First-principles data

Within HSE06, Sb2Te2Se in P-3m1, No. 164 is found to have a calculated lowest direct bandgap of 0.42 eV. Experimentally, Sb2Te2Se (alloy, R-3m) has a band gap of 0.42 eV (98 K, FTIR).
Within r2SCANh, Mn2NiPbO6 in R-3, No. 148 is found to have a calculated lowest direct bandgap of 3.13 eV, a ρ_calc of 6.19 g/cm³ and an energy relative to competing phases of 12 meV per atom.
CsCl3 in R-3m, No. 166 was studied in HSE06+D3, where its calculated lowest direct bandgap equals 4.15 eV, its calculated band gap with SOC equals 4.01 eV, its ρ_calc equals 3.21 g/cm³ and its energy relative to competing phases equals 10 meV per atom.
GaBe2LiSe4 in I-42m, No. 121 was studied in r2SCAN+rVV10, where its calculated lowest direct bandgap equals 3.22 eV.
Within r2SCAN, Ir2VScSb2 in I-42d, No. 122 is found to have a calculated lowest direct bandgap of 0.86 eV.
Within HSE06, NbAlO3 in P-6m2, No. 187 is found to have a calculated lowest direct bandgap of 2.49 eV.
InGaF6 in Fm-3m was studied in HSE06, where its calculated lowest direct bandgap equals 6.59 eV and its calculated band gap with SOC equals 6.58 eV.
RuTi3O8 in P2/m, No. 10 was studied in r2SCAN+U, where its calculated lowest direct bandgap equals 0.47 eV.
CsRbBi2 in P21 was studied in HSE06, where its calculated lowest direct bandgap equals 0.78 eV and its calculated band gap with SOC equals 0.42 eV.
HfGeO4 in I41/a was studied in HSE06, where its calculated lowest direct bandgap equals 6.40 eV, its calculated band gap with SOC equals 6.22 eV, its ρ_calc equals 8.46 g/cm³ and its energy relative to competing phases equals -17 meV per atom.
Be3N2 (triberyllium dinitride) in R3m, No. 160 was studied in HSE06, where its calculated lowest direct bandgap equals 5.13 eV. Experiment gives Be3N2 (Ia-3) a band gap of 3.8 eV (film, ellipsometry).
Within HSE06, GdB3O6 (gadolinium metaborate) in C2/c, No. 15 is found to have a calculated lowest direct bandgap of 7.53 eV.